crystal & symmetry & theory & result & lab value \\
\hline
Cu2InGeTe4 & I-42m & r2SCAN+rVV10 & theoretical band gap 0.00 eV & - \\
Y3RuIn5 & P-62m & r²SCAN & unscreened plasma energy of free electrons 3.19 eV; least unscreened plasma energy over polarisations 2.92 eV; lowest plasmon 12.59 eV; sunlight absorbed by an opaque piece 48 %; daylight through a 10 nm film 23 %; width of hyperbolic range 0.00 eV & - \\
Ag3SF & R3 & r²SCAN & elastic constant (C15) 1.4 GPa & - \\
LaSe2F & Cm & r²SCAN & nearest neighbours (Se–Se) 2.40 Å; nearest neighbours (La–F) 2.42 Å & - \\
BaYCo2O5 & P1 & r2SCAN+U & mean Bader basin volume (Ba) 21.6 Å³; mean Bader basin volume (Y) 12.0 Å³; mean Bader basin volume (Co) 9.2 Å³; mean Bader basin volume (O) 12.4 Å³ & - \\
SnAs2Te4 & R-3m & r2SCAN+rVV10 & bulk over shear modulus 1.46; longitudinal sound speed 3.28 km/s; transverse sound speed 1.96 km/s; mean sound speed 2.17 km/s; Debye temperature 210 K; minimum lattice thermal conductivity 0.42 W/(m K) & - \\
MgAu6Zn6 & P6/mmm & r²SCAN & mean Bader basin volume (Mg) 6.5 Å³; mean Bader basin volume (Au) 22.4 Å³; mean Bader basin volume (Zn) 11.7 Å³ & - \\
C13H9N2O3ReS & P-1 & r2SCAN+rVV10 & quadrupole coupling size (S) 28.6 MHz; highest NQR line (S) 15.7 MHz & - \\
SrCa2 & I4/mmm & r²SCAN & field gradient Vzz (Sr) -1.09 ×10²¹ V/m²; field gradient's asymmetry (Sr) 0.00; quadrupole coupling size (Sr) 8.02 MHz; highest NQR line (Sr) 1.34 MHz; field gradient Vzz (Ca) 0.10 ×10²¹ V/m²; field gradient's asymmetry (Ca) 0.00 & - \\
La2C2Se & C2/c & r²SCAN & absorption of a small sphere in water (400 to 700 nm) 27 μm²/μm³; absorption of a small sphere in water (700 to 1350 nm) 7.5 μm²/μm³ & - \\
Sc2ZnSe & Cmcm & r²SCAN & permittivity at 633 nm (ε1) -2.8; permittivity at 633 nm (ε2) 8.6 & - \\
La4IrTeS2 & P2/m & r2SCAN+rVV10 & unscreened plasma energy of free electrons 2.43 eV; least unscreened plasma energy over polarisations 1.89 eV; lowest plasmon 11.39 eV; sunlight absorbed by an opaque piece 64 %; daylight through a 10 nm film 57 %; width of hyperbolic range 0.00 eV & - \\
ZrTi2Al2 & P4/mbm & r²SCAN & resistivity times mean free path along worst axis 38.9 ×10⁻¹⁶ Ω m² & - \\
Y4RhSe3 & Cmmm & r²SCAN & permittivity at 633 nm (ε1) 6.8; permittivity at 633 nm (ε2) 3.5 & - \\
CaO (calcia) & Cmcm & r²SCAN & volume 14.9 Å³ per atom & CaO (Fm-3m): volume 13.91 Å³/atom (diffraction) \\
Sr4AlSn8 & Pmm2 & r²SCAN & mean Bader charge (Sr) 1.37 e; mean Bader charge (Al) 0.73 e; mean Bader charge (Sn) -0.77 e & - \\
Yb3GeO & Pnma & r²SCAN & volume 20.3 Å³ per atom & volume 21.44 Å³/atom (diffraction) \\
WAl & Fd-3m & r²SCAN & permittivity at 633 nm (ε1) -5.2; permittivity at 633 nm (ε2) 30 & - \\
Ga4Al2Sn & P-1 & r²SCAN & interband ε2 (3 eV) 7.7; interband ε2 (5 eV) 1.6 & - \\
Ce6Mg23Sb & Fm-3m & r²SCAN & interband ε2 (3 eV) 11; interband ε2 (5 eV) 2.9 & - \\
LaGa2AlS6 & C2/c & r²SCAN & electron density of states mass 1.6 m_e; effective density of conduction states at 300 K 5.2e+19 per cm³; distance to the next conduction band 0.05 eV; hole mass 1.2 m_e; hole density of states mass 1.9 m_e; effective density of valence states at 300 K 6.4e+19 per cm³ & - \\
U2Co21B6 & Fm-3m & r²SCAN & electrons per atom (filled shells, U 6d) 3.8; band centre from the Fermi level (filled shells, U 6d) -3.83 eV; electrons per atom (filled shells, U 5f) 2.9; band centre from the Fermi level (filled shells, U 5f) -1.97 eV; electrons per atom (filled shells, Co 3d) 7.8; band centre from the Fermi level (filled shells, Co 3d) -2.59 eV & - \\
La11Rh4In9 & Cmmm & r²SCAN & mean Bader charge (La) 1.26 e; mean Bader charge (Rh) -1.41 e; mean Bader charge (In) -0.91 e & - \\
LiV6O13 & C2/m & r2SCAN+U & mean interband ε2 from 800 to 2500 nm 4.1 & - \\